Computed values

zinc-blende GaP (F-43m)
functional: vdW-DF2
unit-cell parameter a: 5.633 Å
experimental value: a = 5.451 Å (zincblende, 298 K)

zinc-blende GaN (F-43m)
functional: BLYP
unit-cell parameter a: 4.596 Å
experimental value: a = 4.52 Å (β)

chromium tetraphosphide (CrP$_4$) (#15)
functional: DFT (PBE)
unit-cell parameter a: 5.200 Å
unit-cell edge length b: 10.757 Å
c: 5.723 Å
lattice parameter β: 110.42 deg
experimental value: a = 5.191, b = 10.76, c = 5.771 Å (on the paper's own axes)

B2 ScRu (Pm-3m)
functional: r²SCANh
unit-cell parameter a: 3.187 Å
experimental value: a = 3.203 Å (CsCl type)

KBOC (K$_3$B$_6$O$_{10}$Cl) (#160)
functional: LAK
unit-cell parameter a: 10.068 Å
c: 8.826 Å
experimental value: a = 10.075, c = 8.864 Å (296 K, diffraction)

α-sodium iridate
functional: SCAN
unit-cell parameter a: 5.455 Å
unit-cell edge length b: 9.422 Å
c: 5.518 Å
lattice parameter β: 109.66 deg
experimental value: a = 5.43, b = 9.4, c = 5.61 Å (single crystal, single-crystal XRD, on the paper's own axes)

Tl$_6$SI$_4$ (#128)
functional: hybrid DFT (HSE06)
unit-cell parameter a: 9.472 Å
c: 9.932 Å
experimental value: a = 9.176, c = 9.588 Å (293 K, diffraction)

η-AuSn$_4$ (#68)
functional: PBE0
unit-cell parameter a: 6.594 Å
unit-cell edge length b: 11.759 Å
c: 6.549 Å
experimental value: a = 6.516 Å (298 K, Bond X-ray diffractometry, on the paper's own axes)

orthorhombic beryllium silicon nitride
functional: AM05
unit-cell parameter a: 4.975 Å
unit-cell edge length b: 5.745 Å
c: 4.675 Å
experimental value: a = 2.869, c = 4.668 Å (mean value; basic cell, superstructure ignored, on the paper's own axes)

LaIr$_3$ (#166)
functional: r²SCAN0
unit-cell parameter a: 5.353 Å
c: 26.416 Å
experimental value: a = 5.32, c = 26.34 Å (rhombohedral PuNi3 type, hexagonal setting, diffraction)

BIBO (BiBO)
functional: SCAN
unit-cell parameter a: 7.140 Å
unit-cell edge length b: 4.966 Å
c: 6.517 Å
lattice parameter β: 105.04 deg
experimental value: a = 7.12, b = 4.995, c = 6.508 Å (four-circle X-ray diffraction, on the paper's own axes)

pentaniobium trisilicide (Nb$_5$Si$_3$) (#140)
functional: vdW-DF2
unit-cell parameter a: 6.707 Å
c: 12.133 Å
experimental value: a = 10.018, c = 5.072 Å (W5Si3 type)

AgI (F-43m)
functional: B3LYP
unit-cell parameter a: 6.769 Å
experimental value: a = 6.47 Å (cF8)

W5Si3-type pentavanadium trisilicide
functional: optB88-vdW
unit-cell parameter a: 9.399 Å
c: 4.729 Å
experimental value: a = 9.431, c = 4.756 Å (tetragonal)

KSbSe2 (P-1)
functional: r²SCAN+D4
unit-cell parameter a: 6.470 Å
unit-cell edge length b: 6.472 Å
c: 12.454 Å
α: 99.16 deg
lattice parameter β: 99.04 deg
interaxial angle gamma: 103.27 deg

CdCl2-type nickel diiodide
functional: rev-vdW-DF2
unit-cell parameter a: 3.925 Å
c: 19.018 Å
experimental value: a = 3.9 Å (rhombohedral layered, hexagonal setting, XRD)